Formula, Space group, Case, Method, Remark, Result, expt.
Mn3TeO6, R-3, -, DFT-PBEsol, not the ground state, maximum site-projected spin moment 4.434 Bohr magnetons, -
Si6C5, C2/m, -, MACE-MPA-0 (machine-learned potential), -, VRH shear modulus G 99.91 GPa; Hill-averaged Young's modulus 242.4 GPa, -
BaSrTi2O6, P4/mmm, at 3 GPa, revPBE, -, theoretical E_g^dir 1.913 eV, "BaSrTi2O6 (alloy, Pm-3m): smallest direct gap 3.96 eV (film, optical transmittance)"
indium lithium selenide (InLi3Se2), Cmme, -, DFT-PBEsol, -, cell volume per atom 29.4 Å3/atom, -
Ta3SbS10, Pm, -, HSE06@PBE, "doubtful: the step to a band edge, which was taken from another method's bands, may not hold here", theoretical E_g^dir 0.954 eV, -
tantalum molybdenum vanadium carbide (Ta2MoVC4), C2/m, (001)-plane biaxial strain: +1%, DFT-PBEsol, -, D(E) averaged from about 0.2 eV below to about 0.2 eV above E_F 0.399 states/eV per atom; strain energy per atom 3.962 meV atom⁻¹; average of the two in-plane principal stresses (tension taken as positive) 6.660 GPa, -
TaVO5, Pnma, -2.4% biaxial strain in the (001) plane, DFT-HSE06, -, theoretical E_g^dir 3.510 eV, -
pilsenite (Bi4Te3), -, -, optB88-vdW, -, cell volume per atom 37.1 Å3/atom, volume 34.22 Å³/atom (diffraction)
intermetallic Ta3Mo, P4/mmm, "(001)-plane biaxial strain: -2.25%, cell clamped out of plane", DFT-PBEsol, -, D(E) averaged from about 0.2 eV below to about 0.2 eV above E_F 1.034 states/eV per atom, -
ordered Ge0.25Si0.75, Fmm2, under uniaxial strain of -0.5% in the [001] direction, DFT-HSE06, -, theoretical E_g^dir 0.865 eV, -
potassium copper arsenide (K3Cu3As2), R-3m, (0001)-plane biaxial strain: -3%, DFT-PBE, -, cell volume per atom 24.5 Å3/atom, -
Mo2C, Pbcn, at 5 GPa, DFT (LDA), -, cell volume per atom 11.8 Å3/atom, -